| formula | symmetry | system | expt. | theory | result |
|---|---|---|---|---|---|
| NbTiSi₄ | C2/m | +1.5% biaxial strain parallel to (001) | - | r²SCAN | volume 14.9 Å3/atom |
| GeSiS₄ | I4̄ | - | - | PBE | single-crystal elastic constant C13 20.64 GPa; single-crystal elastic constant C33 41.13 GPa; single-crystal elastic constant C44 24.69 GPa; νH 0.207; speed of sound (longitudinal, polycrystalline) 4.049 km s⁻¹; polycrystalline transverse sound velocity 2.462 km s⁻¹ |
| RbNiSO₄ | P2₁ | - | - | r²SCAN | maximum local spin moment 0.990 μ_B |
| delta-ZrH₂ | - | - | - | WC | mean Fermi speed 2.611 10⁵ m/s |
| Hf5Ga3 | P63/mcm | - | a = 7.96, c = 5.678 Å (powder X-ray diffraction) | r²SCAN | cell length a 7.943 Å; length of lattice vector c 5.674 Å; mass per unit volume 11.80 g/cm³; average nearest-neighbor distance 2.751 Å; minimum first-shell distance around Ga 2.725 Å; longest Ga–neighbour distance in the first coordination sphere 3.312 Å |
| Mg₄SSeTe₂ | Pm | 1.5 GPa | - | PBE | calculated bandgap 1.95 eV |
| GeSiO₄ | Cmmm | 2 GPa | - | PBE | volume 8.8 Å3/atom |
| NbC | P6₃/mmc | - | - | LDA | near-Fermi-level density of states (DOS, window half-width ≈ 0.2 eV) 0.453 states/eV per atom; mean Fermi speed 5.908 10⁵ m/s |
| PbMgS₂ | P3m1 | - | - | rev-vdW-DF2 | volume 28.1 Å3/atom |
| Ge₇Sn | P3m1 | - | - | PBEsol | mass per unit volume 5.353 g/cm³; average nearest-neighbor distance 2.481 Å; cell length a 4.089 Å; length of lattice vector c 13.44 Å; Sn-site bond length averaged over the 4 nearest neighbours 2.588 Å |
| GaAlAs2 | P3m1 | - | - | PBE | single-crystal elastic constant C33 140.3 GPa; single-crystal elastic constant C44 32.01 GPa; νH 0.246; HV (empirical estimate) 5.928 GPa; speed of sound (longitudinal, polycrystalline) 5.189 km s⁻¹; polycrystalline transverse sound velocity 3.011 km s⁻¹ |
| CdGeH₃F₃ | Pmmm | - | - | SevenNet-l3i5 (machine-learned potential) | lowest zone-center optical phonon frequency (negative if imaginary) -450.0 cm-1 |
| Lu₃TaO₇ | C222₁ | - | - | MACE-MPA-0 (machine-learned potential) | formation energy from the elements -3.63 eV per atom |
| SnGeO4 | Pnc2 | - | - | PBEsol | calculated Eg (direct) 1.367 eV |
| IrCo | R-3m | -2.4% biaxial strain in the (11-20) plane, other dimensions held | - | PBEsol | magnetic moment per atom 0.00 μB/atom |
| WV₂ReS₈ | P6̄m2 | - | - | optB88-vdW | formation energy from the elements -0.95 eV per atom |
| SiGe | C2/c | - | - | optB86b-vdW | near-Fermi-level density of states (DOS, window half-width ≈ 0.2 eV) 0.136 states/eV per atom |
| Si₄CGe₃ | Amm2 | uniaxially strained by +1.6% along [010] | - | PBEsol | volume 18.4 Å3/atom |
| Ge₃Sn | P3m1 | - | - | GFN1-xTB (tight binding) | lowest zone-center optical phonon frequency (negative if imaginary) 28.98 cm-1 |
| VSnS₄ | Cmmm | - | - | LDA | calculated bandgap 0.00 eV |
| NbBSi2 | R3m | +3% biaxial strain in the (0001) plane, other dimensions held | - | PET-OMAD-S (machine-learned potential) | strain energy 21.58 meV per atom; mean in-plane stress σ∥ (positive = tensile) 8.089 GPa |
| orthorhombic perovskite BaTiO₃ | - | +2.4% biaxial strain parallel to (001) | unstrained BaTiO3 (tetragonal, P4mm): band gap = 3.3 eV | GLLB-SC | calculated bandgap 4.21 eV |
| C54 TiSi₂ | - | uniaxially strained by +1.5% along [010] | unstrained TiSi2 (Fddd): volume = 14.14 Å³/atom (diffraction) | SevenNet-0 (machine-learned potential) | volume 14.3 Å3/atom |
| ScSbSe₃ | R3m | - | - | PBEsol | hole effective mass (harmonic mean over directions) 0.408 mₑ |